Experimentally, SeOF2 (Pca21) has a volume of 16.44 Å³/atom (diffraction). With rVV10, we obtain for SeOF2 in P21/m a volume of 15.7 Å³/atom.
With MVS, we obtain for ScInN2 in I41/amd, tetragonal a mean electron effective mass of 0.58 m_e.
Calculations on Ti3Mo2Cu in P4/mmm with r²SCAN yield a formation energy of -0.10 eV/atom.
With LDA, we obtain for MoPd in Pmma, orthorhombic a volume of 14.3 Å³/atom.
With GGA-PBEsol, we obtain for Ca2C3 in C2/m, monoclinic (remark: doubtful) a mean electron effective mass of 0.58 m_e.
Calculations on Rb3KH4 in Cmmm with r2SCAN+D3(BJ) yield a calculated band gap of 3.26 eV.
With HSE, we obtain for Lu4S3O4 in Amm2 a lattice constant a of 8.059 Å, a lattice constant b of 3.690 Å, a lattice constant c of 11.87 Å, a density of 8.097 g/cm³, a mean distance to the nearest neighbour of 2.234 Å and a mean distance from Lu to its 4 nearest neighbours of 2.204 Å.
With GGA-PBEsol, we obtain for CaPd3B in P4mm, tetragonal (+3% shear strain between [001] and [110]) a density of states within about 0.2 eV of the Fermi level of 0.379 states/eV per atom, an energy relative to the unstrained cell of 0.276 meV/atom and a shear stress of 0.193 GPa.
Calculations on orthorhombic CsPbBr3 in Pnma (+2.4% uniaxial strain along [100], other dimensions held) with r²SCAN yield a lowest optical phonon at the zone centre (negative if imaginary) of 18.14 cm⁻¹, a mean electronic relative permittivity of 3.560 and a long-wavelength refractive index (mean over directions) of 1.887.
Calculations on Cd3Hg2Zn3S8 in P3m1 (at 4.5 GPa) with HSE yield a change in volume of -6.071 %.
With MACE-MPA-0 (machine-learned potential), we obtain for Zn2Hf2SO5 in P1, triclinic a formation energy of -2.48 eV/atom.
Calculations on Al3GaO6 in Pc with r²SCAN yield a mean electronic relative permittivity of 3.433 and a long-wavelength refractive index (mean over directions) of 1.853.
With TM, we obtain for Sc2Nb2SnGe in Imma a volume of 20.0 Å³/atom.
With rSCAN, we obtain for Al3PAs2 in Imm2 (remark: doubtful: it includes the strain energy of another functional's geometry) a formation energy of -0.69 eV/atom.
Calculations on Gd3ZrO in P-4m2 with r²SCAN yield a formation energy of -1.12 eV/atom.
With PET-OMAD-S (machine-learned potential), we obtain for Zr4P3N in Pm-3m, cubic a formation energy of -1.34 eV/atom.
As measured, unstrained Si (Fd-3m) has an electron mobility of 0.13 m²/(V s) (300 K, intrinsic). As measured, unstrained Si (diamond cubic, Fd-3m) has a hole mobility of 0.048 m²/(V s) (298 K). Calculations on bct Si in I4/mmm, tetragonal (+0.75% uniaxial strain along [001]) with PBEsol on HSE06 bands with spin–orbit coupling (remark: doubtful) yield an electron mobility at 300 K (mean over directions) of 1198 cm²/(V s), an electron mobility at 300 K (along the stress) of 890.2 cm²/(V s), an electron mobility at 300 K (across the stress, on average) of 1352 cm²/(V s), a hole mobility at 300 K (mean over directions) of 833.4 cm²/(V s), a hole mobility at 300 K (along the stress) of 553.6 cm²/(V s) and a hole mobility at 300 K (across the stress, on average) of 973.2 cm²/(V s).
With PET-MAD-S 1.6 (machine-learned potential), we obtain for YAgSSe in Cmm2, orthorhombic a lowest optical phonon at the zone centre (negative if imaginary) of 24.20 cm⁻¹.
With PET-OMAD-S (machine-learned potential), we obtain for YAgCuSi2 in I-4m2 a formation energy of -0.54 eV/atom.
Calculations on Ca2Zn2SeS3 in C2 with GGA-PBEsol yield a mean electron effective mass of 0.24 m_e.
With r2SCAN+SOC, we obtain for GaIn3P3Sb in Cm, monoclinic a formation energy of -0.26 eV/atom.
In experiments on MgZnO2 (alloy, P63mc), the band gap is 4.5 eV (film). Calculations on MgZnO2 in P-4m2, tetragonal (at 10 GPa) with DD-r2SCANH yield a calculated smallest direct gap of 5.175 eV.
With r²SCAN, we obtain for Ir4NiSi2 in R-3m (+3% biaxial strain in the (0001) plane) a lattice constant a of 4.176 Å, a lattice constant c of 19.53 Å, a density of 14.93 g/cm³, a mean distance to the nearest neighbour of 2.419 Å, a shortest distance from Ni to its first shell of neighbours of 2.442 Å and a longest distance from Ni to its first shell of neighbours of 2.539 Å.
With MACE-MPA-0 (machine-learned potential), we obtain for K2HOCl in P21/m, monoclinic (+2% uniaxial strain along [001]) an energy relative to the unstrained cell of 0.326 meV/atom and a uniaxial stress, positive in tension of 0.208 GPa.